First-principles data

With LDA, we obtain for MnS (No. 166) (+3.6% biaxial strain in the (0001) plane, other dimensions held) a largest spin moment on one atom of 4.051 μB and a hole mass (harmonic mean over directions) of 0.291 m_e. In the lab, unstrained MnS (α, Fm-3m) shows an ordered moment of 5 μB (for Mn, 4.2 K). Calculations on GaMnTe2I (P2/m, #10) with HSE yield a largest spin moment on one atom of 4.501 μB. With PBE+U, we obtain for 4H-BaMnO$_{3}$ (No. 194) (remark: not the ground state) a largest spin moment on one atom of 3.012 μB. Experimentally, BaMnO3 (P63cm) has an ordered moment of 1.31 μB (for Mn, at 1.7 K, by neutron diffraction, on a powder). Calculations on MnBi2Se2Te2 (R3m) (+1% biaxial strain in the (0001) plane) with rev-vdW-DF2 yield a largest spin moment on one atom of 4.211 μB, an energy relative to the unstrained cell of 1.260 meV/atom and a mean in-plane stress, positive in tension of 0.730 GPa. With BLYP, we obtain for ordered MnSe$_{0.5}$Te$_{0.5}$ (No. 187) (-1% biaxial strain in the (11-20) plane) a largest spin moment on one atom of 3.900 μB. Calculations on TiPtAl2 (Fm-3m) (at 4.5 GPa) with GGA-PBEsol (remark: doubtful) yield a largest spin moment on one atom of 1.147 μB. Calculations on Na$_{4}$MnF$_{7}$ (No. 119) with PBE+U yield a largest spin moment on one atom of 3.830 μB. Calculations on Cd$_{2}$MnZnTe$_{4}$ (No. 8) (+3% uniaxial strain along [100]) with GGA-PBEsol yield a largest spin moment on one atom of 4.214 μB, an energy relative to the unstrained cell of 4.430 meV/atom and a uniaxial stress, positive in tension of 1.545 GPa.